Compound; Space group; Theory; Mean atomic volume [Å³ per atom]; lab value
CrTl₂Br₄; P4/mmm, No. 123; r2SCAN+U+rVV10; 33.9; -
CrRbBr₃; P2₁/c, No. 14; r2SCAN+rVV10; 29.7; -
NaNO2; Imm2; r2SCAN; 12.9; volume = 13.92 Å³/atom (diffraction)
Ni₃Cu₄O₇; P1, No. 1; r2SCAN; 9.5; -